DFT results

## MnCl2 (#125)
r²SCAN results
magnetization M: 0.00 Bohr magnetons per atom

## V3Ta5 (#123)
BLYP results
DOS within ~0.2 eV of E_F: 1.613 states/eV per atom

## Sr2YBiO2Te3 (#8)
GGA-PBEsol results
average electron effective mass: 0.59 m_e

## W3VCrN5 (#160)
GGA-PBEsol results
remark: not the ground state
ΔE_f: -0.36 eV atom⁻¹

## SnPb2Se3 (P-3m1)
r²SCAN results
Voigt–Reuss–Hill shear modulus: 30.39 GPa
polycrystalline Young's modulus (Hill): 76.26 GPa
elastic constant C11: 90.13 GPa
elastic constant C12: 25.76 GPa
elastic constant C13: 39.33 GPa

## Pb2ZnO2Cl2 (#12), biaxially strained by +3% in the (001) plane
r2SCAN+rVV10 results
energy relative to the unstrained structure: 11.24 meV/atom
average in-plane stress (σ_xx + σ_yy)/2 (tensile > 0): 3.006 GPa

## Mn2FeAs (#216), +1% uniaxial strain parallel to [111]
GGA-PBEsol results
magnetization M: 0.75 Bohr magnetons per atom

## MgZn5S4Se2 (#156), at a pressure of 1 GPa
GGA-PBEsol results
calculated band gap: 1.62 eV

## MoCo3 (#166)
r²SCAN results
V/N: 11.3 Å^3/atom
observed: MoCo3 (P63/mmc): volume 11.69 Å³/atom (diffraction)

## Pd2Ni3GeSi3 (#38)
r²SCAN results
remark: doubtful
DOS within ~0.2 eV of E_F: 0.321 states/eV per atom

## Cd6TiO8 (Fm-3m)
WC results
calculated direct band gap: 0.174 eV

## C17H22B10 (P-1)
TASK results
remark: doubtful
direction-averaged hole mass m_h (harmonic mean): 7.614 m_e

## Hf3C2Sb (#194)
HSE12s results
DOS within ~0.4 eV of E_F: 0.288 states/eV per atom

## AgTlMnTe2 (#22)
TASK results
magnetization M: 0.00 Bohr magnetons per atom

## CsV2S2O (#123)
LDA results
remark: doubtful: it includes the strain energy of another functional's geometry
ΔE_f: -1.59 eV atom⁻¹

## SrPdIn (#189)
GGA-PBEsol results
frequency of the lowest Γ-point optical mode (negative values denote imaginary frequencies): 62.90 1/cm

## In2S3 (#62)
MACE-MPA-0+D3(BJ) (machine-learned potential) results
V/N: 25.3 Å^3/atom
observed: In2S3 (R-3c): volume 21.83 Å³/atom (diffraction)

## MnZnS2 (#156), non-spin-polarized
SCAN results
V/N: 17.5 Å^3/atom

## Cl (#64), at a pressure of 3 GPa
QSGW results
calculated direct band gap: 6.526 eV

## C14H12O8S4 (#2), at a pressure of 3 GPa
DD-r2SCANH results
calculated band gap: 2.29 eV

## TlNbO4 (#13)
HSE results
V/N: 12.7 Å^3/atom

## WVSSe2Te (#156)
rev-vdW-DF2 results
ΔE_f: -0.56 eV atom⁻¹

## Sc3NiGa2Al3 (#189)
SevenNet-l3i5 (machine-learned potential) results
bulk modulus: 93 GPa

## KNbS3 (#38), -1.2% uniaxial strain parallel to [001]
GGA-PBEsol results
calculated band gap: 0.00 eV